Computed values

HSE06 gives Nb5VIn2 [I4/mmm] an electronic DOS in a window of about ±0.2 eV centered on the Fermi energy of 0.411 states/eV per atom. r2SCAN gives RbLi2BiBr3Cl3 [P1] (-1% biaxial strain in the (100) plane) a strain-induced change in total energy of 0.497 meV per atom and a mean in-plane stress (negative in compression) of -0.248 GPa. SevenNet-l3i5 (machine-learned potential) gives La2Si [Cmcm] (remark: doubtful: it relaxed to a cell whose proportions differ from the given one's by over 8%) a V/N of 29.9 A^3/atom. TASK gives AgGaSe2O8 [C2/m] (remark: doubtful) a direction-averaged hole mass m_h (harmonic mean) of 4.667 mₑ. r2SCAN gives LaYRu2Co2B4 [C222] (+1.5% uniaxial strain along [100], other dimensions held) (remark: without LO-TO splitting) an ω_max(Γ) of 722 1/cm. r2SCAN gives MgCdZnO3 [P21/m] a direction-averaged hole mass m_h (harmonic mean) of 0.932 mₑ. r2SCAN+D3(BJ)-ATM gives Ti2CGe MAX phase [P63/mmc] (+1% biaxial strain in the (10-10) plane) a V/N of 13.3 A^3/atom. r2SCAN predicts that ordered Ga0.2Al0.8P0.2Sb0.8 [R3m] (+2% biaxial strain in the (0001) plane) has a V/N of 28.3 A^3/atom. r2SCAN predicts that Mg2La2Pd [I4/mmm] has a D_calc of 5.260 g/cc, a mean nearest-neighbor separation of 3.110 Å, a cell parameter a of 3.675 Å, a c-axis length of 20.24 Å and an average distance from the La site to its 13 nearest neighbors of 3.472 Å. CHGNet 0.3.0 (machine-learned potential) gives Hf3CO2 [Immm] (-2% biaxial strain in the (001) plane) a V/N of 12.3 A^3/atom. PBEsol predicts that LuInTa2O8 [Cm] has an isotropic aggregate V_S of 2.469 km/s and a Debye temperature Θ_D from the average sound velocity of 340.4 K. r2SCAN predicts that MgCdS2 [R3m] (+1% uniaxial strain along [0001]) has a theoretical band gap of 2.39 eV. SevenNet-0 (machine-learned potential) gives Cd2Sc3InO8 [R-3m] a V/N of 13.7 A^3/atom. SevenNet-l3i5+D3(BJ) (machine-learned potential) gives GaIn3PAs3 [Pmm2] a V/N of 26.3 A^3/atom. PBEsol predicts that trilead tetraoxide [Pbam] (-0.75% biaxial strain in the (100) plane) (remark: without LO-TO splitting) has an ω_max(Γ) of 500 1/cm. In the lab, unstrained Pb3O4 (minium, P42/mbc) shows a highest zone-centre phonon of 548 cm⁻¹ (powder, 295 K, micro-Raman). PBEsol predicts that V2GaC [R3m] has a second-order elastic constant C13 of 118.1 GPa, a second-order elastic constant C33 of 344.3 GPa, a second-order elastic constant C44 of 147.5 GPa, a Poisson's ratio (Voigt–Reuss–Hill average) of 0.211, a longitudinal sound velocity v_l (polycrystalline) of 7.530 km/s and an isotropic aggregate V_S of 4.555 km/s. r2SCANh gives RbNbO3 [R3m] a theoretical band gap of 3.60 eV. PBEsol predicts that ordered AuAlSe1.5S0.5 [P1] has a formation energy from the elements of -0.53 eV atom⁻¹. r2SCAN predicts that LaAuGe2 [R-3m] has a lowest q = 0 optical phonon frequency ν_opt (minus sign if imaginary) of 93.31 1/cm, an ab-plane electron-phonon resistivity at 300 K of 26.22 μΩ-cm, a ρ_ph(300 K) along c of 35.49 μΩ-cm, a λ_ep of 0.251 and an electronic mean free path ℓ at 300 K of 12.98 nm. r2SCAN gives rock-salt TiN [Fm-3m] a cell parameter a of 4.240 Å, a D_calc of 5.392 g/cc, a mean nearest-neighbor separation of 2.120 Å and a shortest interatomic distance involving Ti of 2.120 Å. In experiments on TiN (Fm-3m), a = 4.242 Å (X-ray diffraction) and the density is 5.4 g/cm³ (face-centred cubic, 298 K). HSEsol predicts that MgRuAs [P4/nmm] has an electronic DOS in a window of about ±0.2 eV centered on the Fermi energy of 0.458 states/eV per atom. HSE06 predicts that Mg5S3Se2 [Cm] (+2.4% biaxial strain in the (001) plane) has a theoretical band gap of 3.85 eV. vdW-DF3-opt1 gives BeZn3S4 [I-42m] (remark: doubtful: it includes the strain energy of another functional's geometry) a formation energy from the elements of -0.98 eV atom⁻¹. AM05 predicts that TaNbAg3 [Cmcm] (remark: doubtful: it includes the strain energy of another functional's geometry) has a formation energy from the elements of 0.25 eV atom⁻¹.